Simulation summary

Li₂Ag₂SeS (Pm) by r²SCAN+D3(BJ) => theoretical band gap Eg 1.2 eV
Ag₂Ga₂STe₃ (C2), external pressure of 1.5 GPa by hybrid DFT (HSE06) => theoretical band gap Eg 1.5 eV
NiAgSn₈ (C222) by DFT (PBEsol) => theoretical band gap Eg 0.0 eV
LaNi₂Mg (R3̄m) by WC+SOC => theoretical band gap Eg 0.0 eV
Cu₂ZrTe₃ (C2/m), external pressure of 2 GPa by hybrid DFT (HSE06) (remark: doubtful) => theoretical band gap Eg 0.4 eV
NbOClBr₂ (C2), uniaxial strain ∥ [100]: -2.4% by HSE06+D3(BJ) => theoretical band gap Eg 3.2 eV
RbYSSe (R3m) by revPBE0 => theoretical band gap Eg 3.7 eV
LaO (Fm3̄m) by DFT (PBEsol) => theoretical band gap Eg 0.0 eV; vs expt.: band gap 0 eV (NaCl type, metallic, no gap)
Hg₃ZnSeTe₃ (Cm) by HISS => theoretical band gap Eg 0.5 eV
LaWN₃ (P2₁/m), same cell size and shape as YWN₃ by hybrid DFT (HSE06) => theoretical band gap Eg 2.1 eV; vs expt.: unstrained LaWN3 (R3c): band gap 1.2 eV (powder)
VAu₄ (I4/mmm) by hybrid DFT (HSE06) => theoretical band gap Eg 0.0 eV
Pb3Sn2S3Se2 (R3m), at 1 GPa by revPBE0+SOC => theoretical band gap Eg 1.1 eV
Sr3CaBr8 (I4/mmm), +3% uniaxial strain along [001] by GW (G0W0@r²SCAN) => theoretical band gap Eg 6.1 eV
β-BeO by hybrid DFT (HSE06) => theoretical band gap Eg 9.1 eV; vs expt.: BeO (wurtzite, P63mc): band gap 10.6 eV
RhP (Cmcm) by HSE12s+SOC => theoretical band gap Eg 0.0 eV; vs expt.: RhP (phase not stated): band gap 0 eV (a metal, no gap)
AlBP₂ (R3m), sheared by +1.2% between the [11̄00] and [0001] axes by B3LYP => theoretical band gap Eg 1.9 eV
Hf₂CrN (Immm), same cell size and shape as Hf₂TiN by DFT (PBEsol) => theoretical band gap Eg 0.0 eV
Cu2SiSe3 (Imm2) by hybrid DFT (HSE06) (remark: doubtful) => theoretical band gap Eg 0.6 eV
Sr₂SiO₄ (P2₁/m) by hybrid DFT (HSE06) => theoretical band gap Eg 6.2 eV
ScNaTe₂ (P4̄2₁m), same cell size and shape as ScAgTe₂ by GW (G0W0@r²SCAN) => theoretical band gap Eg 1.6 eV; vs expt.: unstrained ScNaTe2 (R-3m): band gap 1.2 eV (powder, optical absorption)
Nb2Ti3Ir (R-3m) by HISS => theoretical band gap Eg 0.0 eV
kesterite-type Cu₂ZnGeTe₄, uniaxial strain ∥ [100]: +2% by DFT (PBEsol) => theoretical band gap Eg 0.0 eV
ZnO (P42/mnm), +0.8% uniaxial strain along [001] by hybrid DFT (HSE06) => theoretical band gap Eg 2.4 eV; vs expt.: unstrained ZnO (phase not stated): band gap 3.44 eV (2 K)
C₆H₄ClNO₂ (P1) by mBEEF => theoretical band gap Eg 3.5 eV